Calculations on TaNbAl6 [P4/mmm] with PET-OMat-S (machine-learned potential) yield a formation energy per atom of -0.21 eV per atom.

Calculations on InGa2P3 [P3m1] (-3.6% biaxial strain in the (11-20) plane) with PBE yield an a-axis length of 3.917 Å, a c-axis length of 9.479 Å, a density ρ of 4.448 g/cm^3, an average distance from each atom to its closest neighbor of 2.357 Å, a smallest first-neighbour distance of gallium of 2.322 Å and a longest Ga bond length in the first coordination shell of 2.417 Å.

Calculations on CrSe4Ta [Cmmm, no. 65] with HSE06 yield a max. atomic spin moment ms of 3.059 μ_B.

Calculations on Ta3Ni4 [R-3] with LDA (remark: doubtful: it includes the strain energy of another functional's geometry) yield a formation energy per atom of -0.17 eV per atom.

With SevenNet-l3i5 (machine-learned potential), we obtain for orthorhombic PtSi [Pnma] (-3.6% biaxial strain in the (001) plane, other dimensions held) an energy difference ΔE with respect to the unstrained lattice of 47.53 meV/atom and a half-trace of the in-plane stress tensor (compression negative) of -15.31 GPa.

With revPBE, we obtain for CaBe2Ge2-type As2Pt2Sr (remark: doubtful: it includes the strain energy of another functional's geometry) a formation energy per atom of -0.70 eV per atom.

Calculations on GeO4Si [P2_1, no. 4] with PBE yield a hole effective mass (harmonic mean over directions) of 2.835 m0.

Calculations on CaTiO2Se [Amm2] (at 10 GPa) with PET-OMat-S+D3(BJ) (machine-learned potential) yield a mean atomic volume of 14.6 Å3/atom.

Calculations on Al2O3 [R-3, no. 148] (under uniaxial strain of -1% in the [0001] direction) with r2SCAN (remark: doubtful) yield a hole effective mass (harmonic mean over directions) of 1.597 m0.

Calculations on orthorhombic BaO3Ti with PBEsol yield an a-axis length of 3.961 Å, a b-axis length of 5.684 Å, a c-axis length of 5.706 Å, a density ρ of 6.028 g/cm^3 and an average distance from each atom to its closest neighbor of 2.071 Å. Experimentally, it has a = 3.99, b = 5.669, c = 5.682 Å (diffraction, on the paper's own axes). Experimentally, BaO3Ti (tetragonal, P4mm) has a density of 6.02 g/cm³ (calculated from crystal structure).

With PBE, we obtain for CuLiO [Cmme, no. 67] a mean atomic volume of 12.7 Å3/atom. When CuLiO (I4/mmm) is measured, the volume is 11.50 Å³/atom (diffraction).

With PBEsol, we obtain for Cr3TaCN3 [P3m1] (+1.6% uniaxial strain along [0001], other dimensions held) a N(E) within ~0.2 eV of EF of 0.423 states/eV per atom, an energy difference ΔE with respect to the unstrained lattice of 5.631 meV/atom and an applied uniaxial stress (σ > 0 for tension) of 12.67 GPa.

Calculations on rock-salt BaTe [Fm-3m] with LDA yield a density ρ of 5.355 g/cm^3, an average distance from each atom to its closest neighbor of 3.450 Å, an a-axis length of 6.901 Å and a mean Te-site bond distance (CN = 6) of 3.450 Å. As measured, BaTe (Fm-3m) has a density of 5.13 g/cm³ (298 K) and a = 6.99 Å (rock-salt, 298 K).

With LDA, we obtain for Pb8S3Se3Te2 [Pm, no. 6] a mean atomic volume of 27.8 Å3/atom.

With PET-OMAD-S+D3(BJ) (machine-learned potential), we obtain for InN4Sc2Y [I-4m2, no. 119] (remark: without LO-TO splitting) a highest-frequency Γ mode without LO–TO splitting of 532 cm-1.

Calculations on Al2As5GaIn2 [Cm, no. 8] with HSE06@PBE yield a calculated bandgap energy of 1.30 eV.